Ag6Cu [No. 148]
functional: PET-MAD-S 1.6 (machine-learned potential)
bulk modulus B0: 93 GPa

ordered AlP0.875As0.125 [No. 42]
functional: r²SCAN
bulk modulus B0: 89 GPa

TiB2 [No. 191], on the lattice of CrB2
functional: PBEsol
bulk modulus B0: 421 GPa
experiment: unstrained TiB2 (P6/mmm): bulk modulus 244 GPa

HfZr2Ru4Ge4 [No. 71]
functional: r²SCAN
bulk modulus B0: 191 GPa

Al6P4SbAs [No. 21]
functional: PET-OMAD-S (machine-learned potential)
bulk modulus B0: 73 GPa

Ga3AlBAs5 [No. 160]
functional: PET-OMat-S (machine-learned potential)
bulk modulus B0: 68 GPa

YPt3B2 [No. 191]
functional: PBEsol
bulk modulus B0: 229 GPa

VSi [No. 198]
functional: PET-OMat-S (machine-learned potential)
bulk modulus B0: 168 GPa

SrCuO2 [No. 65]
functional: SevenNet-l3i5 (machine-learned potential)
bulk modulus B0: 98 GPa

LiNiGa6 [P4/mmm]
functional: MACE-MPA-0 (machine-learned potential)
bulk modulus B0: 56 GPa

Tl4CdHgS4 [P2/m]
functional: PET-OMAD-S (machine-learned potential)
bulk modulus B0: 20 GPa

Co5Pd3 [No. 160]
functional: PET-OMat-S (machine-learned potential)
bulk modulus B0: 177 GPa

Ag2Zn2AlGaSe6 [No. 1]
functional: PET-OMAD-S+D3(BJ) (machine-learned potential)
bulk modulus B0: 65 GPa

Co6Pd2Sn3Sb [No. 25]
functional: MACE-MPA-0 (machine-learned potential)
bulk modulus B0: 110 GPa

Ni3Zn3Ga2 [No. 47]
functional: r²SCAN
bulk modulus B0: 147 GPa

Rb2MgH4 [No. 139]
functional: MACE-MPA-0 (machine-learned potential)
bulk modulus B0: 24 GPa

Au3CuInBi [No. 156]
functional: PET-OMat-S (machine-learned potential)
remark: doubtful: it relaxed to a cell whose proportions differ from the given one's by over 8%
bulk modulus B0: 60 GPa

TiCu2Al5 [No. 139]
functional: MACE-MPA-0 (machine-learned potential)
bulk modulus B0: 120 GPa

LiZrIrSn [No. 216]
functional: LDA
bulk modulus B0: 161 GPa

RePt3 [P63/mmc]
functional: HSE06
bulk modulus B0: 315 GPa

TlPtF3 [No. 221]
functional: BLYP
bulk modulus B0: 66 GPa

CoCu [No. 5]
functional: SevenNet-0 (machine-learned potential)
bulk modulus B0: 164 GPa

RbGeBi [No. 186]
functional: N12
bulk modulus B0: 21 GPa

HfPdNiAl [No. 216]
functional: PBEsol
bulk modulus B0: 172 GPa

Mg2TiVIr2Zn2 [No. 115]
functional: HSE06
bulk modulus B0: 156 GPa

TaRhAu [No. 107]
functional: MACE-MPA-0 (machine-learned potential)
bulk modulus B0: 213 GPa

CuReO4 [No. 110]
functional: PBE0
bulk modulus B0: 35 GPa
experiment: bulk modulus 26 GPa (295 K, synchrotron X-ray diffraction in a diamond anvil cell with helium)

LaZnHfAs3 [P21/m]
functional: PET-MAD-S 1.6 (machine-learned potential)
bulk modulus B0: 69 GPa

Ag2ZnAlTe4 [No. 39]
functional: PET-OMat-S (machine-learned potential)
bulk modulus B0: 41 GPa

Ti2BiAs [No. 166]
functional: PET-MAD-S 1.6 (machine-learned potential)
bulk modulus B0: 89 GPa

FePbGe [Ima2]
functional: MACE-MPA-0 (machine-learned potential)
bulk modulus B0: 70 GPa

Ba2MnSeO6 [P4/mmm]
functional: MACE-MPA-0 (machine-learned potential)
remark: not the ground state
bulk modulus B0: 106 GPa